Calculated properties

LiScF4 (lithium scandium tetrafluoride) [No. 166], strained +1.5% in shear between [0001] and [1-100] by DFT-PBE (remark: doubtful) → hole mass (harmonic mean over directions) 2.451 m_e
CdHgS2 [Cm], -1% uniaxial strain along [100] by AM05 → hole mass (harmonic mean over directions) 0.196 m_e, energy relative to the unstrained cell 0.371 meV/atom, uniaxial stress, positive in tension -0.460 GPa
Li2TiWO6 [No. 25] by DFT (r2SCAN) → hole mass (harmonic mean over directions) 1.574 m_e
2H-tungsten disulphide [No. 194] by DFT (LDA) → hole mass (harmonic mean over directions) 0.641 m_e; vs measured: WS2 (single layer, P63/mmc): hole mass 0.39 m_e (monolayer, film, 300 K, parabolic fit of ARPES bands)
PbSnZr2O6 [No. 123] by WC (remark: doubtful) → hole mass (harmonic mean over directions) 0.425 m_e
Pb6SSe2Te3 [C2/m] by LAK (remark: doubtful) → hole mass (harmonic mean over directions) 0.153 m_e
SrCu2TiSe4 [No. 40] by DFT-PBEsol → hole mass (harmonic mean over directions) 0.720 m_e
Rb2SeCl3I3 [R3m] by DFT-PBEsol → hole mass (harmonic mean over directions) 0.869 m_e
Cs4MgAs2Cl12 [No. 166], +0.5% biaxial strain parallel to (10-10) by PBE+D3(BJ) → hole mass (harmonic mean over directions) 1.900 m_e
LiBiO3 [R-3c], at 2.5 GPa by revTPSS (remark: doubtful) → hole mass (harmonic mean over directions) 2.614 m_e
Na2CoSnO4 [No. 12], +2% biaxial strain parallel to (001) by r²SCAN+rVV10 (remark: doubtful) → hole mass (harmonic mean over directions) 7.836 m_e
Cd3HgS4 [P3m1], +2% uniaxial strain along [11-20] by DFT (r2SCAN) → hole mass (harmonic mean over directions) 0.306 m_e, energy relative to the unstrained cell 1.373 meV/atom, uniaxial stress, positive in tension 0.916 GPa
Zn7SeSTe5 [No. 8] by DFT (LDA) → hole mass (harmonic mean over directions) 0.196 m_e
ZrSiO4 (zirconium orthosilicate) [No. 141], [001] axis strained uniaxially by +0.75% by DFT-PBEsol (remark: doubtful: the differences between the cells may be largely numerical noise or rounding) → hole mass (harmonic mean over directions) 2.268 m_e
alpha-quartz SiO2 [P3221], +2.4% biaxial strain in the (0001) plane, other dimensions held by DFT-PBEsol (remark: doubtful) → hole mass (harmonic mean over directions) 3.559 m_e
ordered W0.5Mo0.5SSe [No. 187] by PBE+D3(BJ) → hole mass (harmonic mean over directions) 0.752 m_e
NaCaLaBr6 [No. 149] by AM05 → hole mass (harmonic mean over directions) 1.103 m_e, shear modulus (Hill average) 8.71 GPa, Young's modulus (Hill average) 23.35 GPa, elastic constant C11 34.02 GPa, elastic constant C12 19.30 GPa
Ge2In2O5 [No. 164], with the lattice vectors of Ge2Ga2O5 by rev-vdW-DF2 → hole mass (harmonic mean over directions) 0.752 m_e
Hf2TiS6 [No. 12], (001)-plane biaxial strain: +2%, cell clamped out of plane by PBE+D3(BJ) → hole mass (harmonic mean over directions) 0.617 m_e, energy relative to the unstrained cell 8.164 meV/atom, mean in-plane stress, positive in tension 3.255 GPa
Si2CO6 [C2], -1.2% uniaxial strain along [010] by DFT-PBE → hole mass (harmonic mean over directions) 2.784 m_e
InGa3Al2P6 [No. 146], [1-100] axis strained uniaxially by +1% by DFT-PBEsol → hole mass (harmonic mean over directions) 0.292 m_e, energy relative to the unstrained cell 0.750 meV/atom, uniaxial stress, positive in tension 1.200 GPa
ordered Ga0.75Al0.25N [No. 6] by DFT (LDA) → hole mass (harmonic mean over directions) 0.507 m_e
KScHf2O6 [No. 25] by DFT (r2SCAN) (remark: doubtful) → hole mass (harmonic mean over directions) 2.202 m_e
Sr2HfZrO6 [P4/mbm], +1.2% biaxial strain in the (001) plane by DFT-PBE (remark: doubtful) → hole mass (harmonic mean over directions) 2.362 m_e
willemite-II Si3N4 [I-43d], +2% biaxial strain in the (001) plane by r²SCAN+rVV10 (remark: doubtful) → hole mass (harmonic mean over directions) 1.337 m_e
ordered In0.75Ga0.25Se [No. 156] by PBE+D3 → hole mass (harmonic mean over directions) 0.126 m_e
NaMnF3 (sodium trifluoromanganate) [No. 221] by DFT-PBE (remark: doubtful) → hole mass (harmonic mean over directions) 2.806 m_e
ordered Mg0.125Hg0.125Zn0.75S [No. 156] by TPSS → hole mass (harmonic mean over directions) 0.555 m_e
SrPbHf2S6 [No. 38] by DFT-PBEsol → hole mass (harmonic mean over directions) 0.407 m_e
PbSi5C6 [P31m] by PBE+D3(BJ) → hole mass (harmonic mean over directions) 0.663 m_e
KThCuS3 [No. 63] by DFT (r2SCAN) (remark: doubtful) → hole mass (harmonic mean over directions) 1.089 m_e
Pb3F5Br [No. 36], at p = 4.5 GPa by DFT-PBEsol → hole mass (harmonic mean over directions) 3.625 m_e